First-principles data

Compound & Symmetry & Case & Functional & V/N [A^3/atom] & experimental value \\
\hline
scandium indium nitride Sc$_2$InN$_3$ & Cmcm & - & GGA-PBEsol & 11.6 & - \\
LiZnAsO$_4$ & I$\bar{4}$ & - & r2SCAN meta-GGA & 12.8 & - \\
Sc3Al & I4/mmm & - & PET-OMat-S (machine-learned potential) & 21.8 & - \\
ordered In$_{0.5}$Al$_{0.5}$P & P3m1 & at a pressure of 2 GPa & mBEEF & 22.4 & - \\
Hf3Si & I4/mmm & - & vdW-DF-cx & 19.2 & - \\
calcium indium oxide CaIn$_2$O$_4$ & P2$_1$/m & - & r2SCAN meta-GGA & 14.1 & - \\
ordered PtSi$_{0.25}$Ge$_{0.75}$ & Pm & - & r2SCAN meta-GGA & 16.1 & - \\
LuNa2GaS4 & I-4 & - & HSE06 hybrid DFT & 26.2 & - \\
SrGeSn$_2$O$_6$ & Imm2 & - & GGA-PBEsol & 13.0 & - \\
Cs2NaIrCl6 & Fm-3m & +0.8% uniaxial strain along [110] & GGA-PBEsol & 26.7 & - \\
Ir$_2$RhAg intermetallic & Pmm2 & - & GGA-PBEsol & 14.5 & - \\
Y4Co4SiGe3 & I4mm & - & PET-OMat-S (machine-learned potential) & 18.1 & - \\
silver thallium selenide AgTlSe & Pnma & - & GGA-PBEsol & 23.4 & volume 25.11 Å³/atom (diffraction) \\
Ag3Al & Pmm2 & - & GGA-PBEsol & 16.3 & - \\
SnGe2Si5 & P-42m & +1% uniaxial strain along [001] & GGA-PBEsol & 22.3 & - \\
ordered Al$_{0.5}$Ga$_{1.5}$Te$_3$ & P1 & - & PBEsol+D3(BJ) & 29.0 & - \\
Y7ScO4 & C2 & - & GGA-PBEsol & 18.9 & - \\
Hg$_7$Sn intermetallic & Fm$\bar{3}$m & - & GGA-PBEsol & 23.6 & - \\
Pb$_4$CdSe$_2$Te$_3$ & R3m & - & rev-vdW-DF2 & 30.9 & - \\
cadmium scandium indium oxide Cd$_2$Sc$_3$InO$_8$ & R$\bar{3}$m & biaxially strained by -1.2% in the (0001) plane & GGA-PBEsol & 12.9 & - \\
Ga3AlP4 & Pmm2 & - & BEEF-vdW & 21.0 & - \\
indium gallium aluminum nitride InGa$_3$AlN$_5$ & R3m & - & GGA-PBEsol & 12.0 & - \\
Cu$_2$In intermetallic & Cmcm & biaxially strained by +1.5% in the (001) plane & r2SCAN meta-GGA & 15.2 & - \\
orthorhombic Cu$_3$Ge & - & biaxially strained by +2% in the (010) plane & GGA-PBEsol & 12.4 & - \\